PET-OMAD-S (machine-learned potential) run on HfTi3Si3Ge [Pm] finished: shear modulus (VRH average) = 87.69 GPa, E_VRH = 217.9 GPa
PBE run on yttrium indium nitride (Y2InN3) [Immm, no. 71] finished: shear modulus (VRH average) = 92.46 GPa, E_VRH = 231.1 GPa, VRH Poisson's ratio = 0.250, polycrystalline P-wave velocity = 6.556 km s⁻¹, polycrystalline shear wave velocity = 3.787 km s⁻¹
PET-OMAD-S (machine-learned potential) run on Al5As2P2Sb [I-4m2, no. 119] finished: shear modulus (VRH average) = 34.86 GPa, E_VRH = 89.61 GPa, C11 = 119.8 GPa, C12 = 34.57 GPa, C13 = 53.75 GPa, C33 = 101.9 GPa
MACE-MPA-0 (machine-learned potential) run on potassium iron sulfide (KFe2S6) [Fd-3m, no. 227] (remark: not the ground state) finished: shear modulus (VRH average) = 8.32 GPa, E_VRH = 23.60 GPa, C11 = 54.05 GPa, C12 = 45.94 GPa, C44 = 13.40 GPa, VRH Poisson's ratio = 0.419
PET-MAD-S 1.6 (machine-learned potential) run on Ruddlesden-Popper Ba2O4Zr finished: shear modulus (VRH average) = 62.09 GPa, E_VRH = 157.0 GPa, C11 = 222.5 GPa, C12 = 50.74 GPa, C13 = 63.88 GPa, C33 = 197.2 GPa
PBE run on MgSnO3 [Pm-3m] finished: shear modulus (VRH average) = 69.38 GPa, E_VRH = 180.9 GPa, C11 = 294.6 GPa, C12 = 83.51 GPa, C44 = 52.06 GPa
Stillinger-Weber (force field) run on Hg4S2SeTe [R3m, no. 160] finished: shear modulus (VRH average) = 17.91 GPa, E_VRH = 48.42 GPa, C11 = 77.49 GPa, C12 = 42.11 GPa, C13 = 41.09 GPa, C33 = 88.00 GPa
rigid-ion Morse (force field) run on cubic BaTiO3 [Pm-3m] finished: shear modulus (VRH average) = 87.75 GPa, E_VRH = 223.2 GPa, C11 = 227.5 GPa, C12 = 130.5 GPa, C44 = 130.5 GPa, VRH Poisson's ratio = 0.272; vs experiment: Young's modulus = 120 GPa (cubic, ceramic, above Tc), C11 = 214 GPa (cubic), C12 = 140 GPa (cubic), C44 = 119 GPa (cubic); BaTiO3 (P4mm): shear modulus = 38 GPa (ceramic, 298 K, about 99% dense, ultrasonic), Poisson's ratio = 0.31 (ceramic, density 5.5 g/cm3)
PBE run on zincblende GeSi [F-43m, no. 216] finished: shear modulus (VRH average) = 55.36 GPa, E_VRH = 133.2 GPa, energy relative to the Cm phase = 12.52 meV/atom
PET-OMat-S (machine-learned potential) run on AuNiPdSn [P3m1] finished: shear modulus (VRH average) = 16.48 GPa, E_VRH = 46.81 GPa, C11 = 108.1 GPa, C12 = 93.75 GPa, C13 = 76.50 GPa, C33 = 187.1 GPa
rigid-ion Morse (force field) run on GeO8SiZn4 [P3m1, no. 156] finished: shear modulus (VRH average) = 36.67 GPa, E_VRH = 99.46 GPa, C11 = 140.0 GPa, C12 = 99.03 GPa, C13 = 65.99 GPa, C33 = 339.0 GPa
PBE run on As3In4P [P3m1, no. 156] (remark: doubtful) finished: shear modulus (VRH average) = 23.72 GPa, E_VRH = 61.68 GPa, C11 = 83.83 GPa, C12 = 41.76 GPa, C13 = 26.99 GPa, C33 = 103.8 GPa
SevenNet-l3i5 (machine-learned potential) run on Al2CTe [R3m, no. 160] finished: shear modulus (VRH average) = 27.07 GPa, E_VRH = 71.50 GPa, C11 = 140.2 GPa, C12 = 59.53 GPa, C13 = 24.17 GPa, C33 = 113.0 GPa
MACE-MPA-0 (machine-learned potential) run on AlSb [F-43m] finished: shear modulus (VRH average) = 25.01 GPa, E_VRH = 64.94 GPa, C11 = 76.27 GPa, C12 = 42.36 GPa, C44 = 32.45 GPa, VRH Poisson's ratio = 0.298; vs experiment: shear modulus = 31.9 GPa, Young's modulus = 83 GPa (polycrystal, 298 K), C11 = 89.39 GPa (sphalerite, 300 K, ultrasonic wave propagation), C12 = 44.2 GPa (ZnS type, single crystal, adiabatic), C44 = 41.5 GPa (single crystal, 298 K, adiabatic), Poisson's ratio = 0.268 (isotropic average of measured elastic constants)
PBEsol run on silver bromide (AgBr) [Fm-3m, no. 225], with the lattice vectors of AgCl finished: shear modulus (VRH average) = 12.54 GPa, E_VRH = 36.06 GPa, C11 = 163.6 GPa, C12 = 64.18 GPa, C44 = 2.34 GPa; vs experiment: unstrained AgBr (rock salt, Fm-3m): shear modulus = 8.89 GPa (298 K, Hill average of single-crystal constants, ultrasonic pulse)
PBEsol run on Hg5MgSe3Te3 [P3m1, no. 156] (remark: doubtful: the k-mesh, or the interpolation on it, may be too coarse) finished: shear modulus (VRH average) = 11.18 GPa, E_VRH = 30.93 GPa, C11 = 59.68 GPa, C12 = 43.14 GPa, VRH Poisson's ratio = 0.383, polycrystalline P-wave velocity = 2.846 km s⁻¹